Simulation summary

compound, symmetry, system, functional, average volume per atom [A^3/atom], experiment
rhombohedral Zn4Pd3Ag, "R-3m, rhombohedral", 4 GPa, PBEsol, 14.0, -
trigonal Ga4TeSe2S, "P3m1, trigonal", ordered P3m1 structure with 0% unlike-atom pairs, SevenNet-0+D3(BJ) (machine-learned potential), 25.0, -
K2TaNbO6, R3m, -, SevenNet-l3i5 (machine-learned potential), 13.4, -
delafossite AlCuO2, "R-3m, rhombohedral", (0001)-plane biaxial strain: +1.6%, rigid-ion Morse (force field), 10.1, unstrained AlCuO2 (R-3m): volume = 10.04 Å³/atom (diffraction)
α-quartz SiO2, "P3221, trigonal", (0001)-plane biaxial strain: -1.6%, LDA, 11.8, unstrained SiO2 (P3121): volume = 12.58 Å³/atom (diffraction)
rhombohedral CoFe, "R-3m, rhombohedral", -, EAM (force field), 11.3, CoFe (Pm-3m): volume = 11.66 Å³/atom (diffraction)
orthorhombic Nb2TaN3, "Pmn21, orthorhombic", (001)-plane biaxial strain: +0.8%, PET-OMAD-S (machine-learned potential), 10.8, -
beta-quartz GeO2, -, -, PBE+D3, 16.7, GeO2 (P42/mnm): volume = 9.26 Å³/atom (diffraction)